Computed values

Task: estimate the r2SCAN result for Ag₂BiAsSe₄ [Imma] (under 2 GPa pressure).
Answer: volume 22.6 Å³/atom

Task: estimate the GW (G0W0@PBE) result for chalcopyrite CuGaTe2 [I-42d] (-0.5% uniaxial strain along [110]).
Answer: calculated band gap 0.98 eV
In the lab, unstrained CuGaTe2 (chalcopyrite, I-42d) shows a band gap of 1.23 eV.

Q: What does PBEsol give for Sr₂CdZnO₂S₂ [P3m1]?
A: The hole mass (harmonic mean over directions) is 0.553 m_e, the shear modulus (Hill average) is 28.83 GPa, the Young's modulus (Hill average) is 75.60 GPa, the elastic constant C11 is 111.8 GPa and the elastic constant C12 is 52.53 GPa.

Task: estimate the HSE06 result for La₆Co₂Pt [P3̄1m].
Answer: formation energy -0.21 eV/atom

Task: estimate the PBEsol result for TaWSn₂S₈ [P3m1].
Answer: density of states within about 0.4 eV of the Fermi level 0.245 states/eV per atom

Task: estimate the r2SCAN result for V3WNi3Si5 [R3m].
Answer: magnetic moment 0.19 μB/atom

Task: estimate the LDA result for 4Hb-TaS₂ ((0001) biaxial strain, ε = +1.5%).
Answer: density of states within about 0.4 eV of the Fermi level 0.550 states/eV per atom

Task: estimate the HSE06 result for covellite CuS [P6₃/mmc].
Answer: density of states within about 0.4 eV of the Fermi level 0.235 states/eV per atom

Task: estimate the mTASK result for Cd₄ZnHgS₆ [P1].
Answer: calculated smallest direct gap 2.439 eV

Task: estimate the TPSS result for TiNbO4 [I-4m2].
Answer: magnetic moment 0.11 μB/atom

Q: What does HSE06 give for BeSe [P6₃/mmc]?
A: The lattice constant a is 3.495 Å, the lattice constant c is 5.519 Å, the density is 5.004 g/cm³, the mean distance to the nearest neighbour is 2.445 Å, the shortest distance from Se to its first shell of neighbours is 2.445 Å and the longest distance from Se to its first shell of neighbours is 2.445 Å.
Measurements on BeSe (sphalerite, F-43m) find a density of 4.315 g/cm³.

Task: estimate the r2SCAN result for NiWO4 [P2/c] (spins up-down-up-down).
Answer: calculated band gap 2.20 eV
Experimentally, NiWO4 (P2/c) has an optical gap of 3.0 eV (from a Tauc plot that assumes an indirect gap, at room temperature, by optical absorption, on a platelet of compacted powder).

Q: What does r²SCAN+D3(BJ) give for LiBi₄Ta₃O₁₄ [C2/c]?
A: The electron effective mass is 1.34 m_e.

Task: estimate the MACE-MPA-0 (machine-learned potential) result for BiGa₂FeO₆ [R3] (remark: not the ground state; without LO-TO splitting).
Answer: highest zone-center phonon 608 cm-1

Q: What does r2SCAN give for Ta5Ag3 [Cmm2]?
A: The density is 14.40 g/cm³, the mean distance to the nearest neighbour is 2.808 Å, the lattice constant a is 3.341 Å, the lattice constant b is 4.514 Å, the lattice constant c is 18.78 Å and the mean distance from the Ta site to its 14 nearest neighbours is 3.030 Å.

Q: What does mBEEF give for RbCoO2 [P63/mmc]?
A: The formation energy is -1.33 eV/atom.

Task: estimate the PBEsol result for Mg₄Sc₅Ni [P4/mmm] (under uniaxial strain of -1% in the [001] direction).
Answer: density of states within about 0.2 eV of the Fermi level 1.024 states/eV per atom, energy relative to the unstrained cell 0.320 meV/atom and uniaxial stress, positive in tension -0.314 GPa

Task: estimate the GW (G0W0@r²SCAN) result for red lead (Pb₃O₄) (under uniaxial strain of -3.6% in the [110] direction).
Answer: calculated smallest direct gap 2.253 eV

Task: estimate the PBEsol result for CaNiPH [P6₃mc].
Answer: density of states within about 0.2 eV of the Fermi level 0.796 states/eV per atom

Q: What does HSE06 give for Li₆Si [R3̄m]?
A: The calculated band gap is 0.00 eV.

Task: estimate the MS1 result for In3Se2 [R-3m].
Answer: calculated band gap 0.00 eV

Q: What does PBEsol give for Mn₃Pt₇ [C2/m] ((010)-layered antiferromagnetic order)?
A: The volume is 14.4 Å³/atom.

Q: What does PBEsol give for Cd₄SnSiO₈ [P2/m] (under 1.5 GPa pressure)?
A: The volume is 11.7 Å³/atom.

Q: What does optB88-vdW give for La₂BiTe [Cmme] ((001) biaxial strain, ε = +0.75%)?
A: The density of states within about 0.4 eV of the Fermi level is 0.575 states/eV per atom.

Task: estimate the HISS result for FeCo₄Pd [P6/mmm].
Answer: density of states within about 0.2 eV of the Fermi level 0.322 states/eV per atom, spin polarisation near the Fermi level -36.33 % and largest spin moment on one atom 3.336 μB

Task: estimate the WC result for PbFBr [Cmcm] (started as P21/m).
Answer: calculated smallest direct gap 2.811 eV

Q: What does AM05 give for Ga2Al3BAs6 [Cm] (remark: doubtful: it includes the strain energy of another functional's geometry)?
A: The formation energy is -0.21 eV/atom.

Task: estimate the HSE06 result for GeSe₂ [P4₁2₁2] (+3% shear, axes [100] and [001]).
Answer: calculated smallest direct gap 2.440 eV and median energy of the optical transitions 5.493 eV
In experiments on unstrained GeSe2 (P21/c), the band gap is 2.5 eV (crystalline).

Task: estimate the r²SCAN+rVV10 result for C16H11ClO [P1] (+2.25% uniaxial strain along [010]) (remark: doubtful).
Answer: electron effective mass 5.58 m_e

Task: estimate the r2SCAN result for Cs₂InCl₅ [P4/mmm] (under uniaxial strain of +0.5% in the [100] direction).
Answer: volume 36.3 Å³/atom

Task: estimate the r²SCAN+D3(BJ) result for C₅H₄N₂O₃Te₂ [P1̄].
Answer: hole mass (harmonic mean over directions) 2.277 m_e

Task: estimate the r2SCAN result for Ca₆Cr₂O [Fm3̄m] (remark: not the ground state).
Answer: formation energy -0.46 eV/atom